Computed values

formula & symmetry & functional & computed band gap [eV] & experimental value \\
\hline
Hf2SiO6 & Imm2, #44 & HSE06 & 5.2 & - \\
YBi2O4I & P4/mmm, #123 & HSE06 & 2.2 & - \\
NaNi2S3 & P-3m1, #164 & HSE06 & 1.0 & - \\
Pb2SnGeS4 & Cm, #8 & HSE06 & 1.6 & - \\
SnP2S6 & R3, #146 & HSE06 & 2.2 & band gap = 2.3 eV (layered rhombohedral R3, single crystal, UV-Vis-NIR transmission) \\
Cd2SnSe4 & I-4, #82 & HSE06 & 1.7 & - \\
HgIF & R3m, #160 & HSE06 & 3.0 & - \\
Li3TaO4 & C2/m & DD-r²SCANH with spin-orbit coupling & 6.4 & Li3TaO4 (alloy, Fm-3m): band gap = 4.65 eV \\